Calculated properties

## VNi9Sn2 [P4/mmm]
r2SCAN meta-GGA results
computed band gap: 0.00 eV

## eta-carbide Mo4Co2C
GGA-PBEsol results
energy of formation: -0.11 eV per atom

## CoC5H5O4NS·3H2O [P2_1]
r²SCAN+rVV10 results
remark: the magnetic order is undecided
largest atomic moment: 2.56 μB
magnetisation: 0.15 T
lead of parallel spins over the best other order: -1 meV per magnetic atom

## ordered In0.75Al0.25P(331) [P-43m]
r2SCAN meta-GGA results
remark: may be polar
surface energy: 0.99 J/m²

## 1T-HfS2
rev-vdW-DF2 results
volume: 22.1 Å³ per atom

## Ba4FeNbO8 [Cmmm]
HSE06 hybrid DFT results
computed least direct gap: 3.03 eV
density: 6.25 g/cm³
energy above competing phases: -14 meV/atom

## brownmillerite Ca2Al2O5
evGW0 from r²SCAN results
least direct gap by evGW0: 6.70 eV

## α-SrAl2O4
G0W0 with the Bethe-Salpeter equation (from r²SCAN) results
computed optical gap by G0W0 and the Bethe-Salpeter equation: 6.57 eV
energy of the lowest direct exciton by G0W0 and the Bethe-Salpeter equation: 6.65 eV
computed binding energy of the exciton that the optical gap counts: 0.76 eV
lab value: band gap 6.5 eV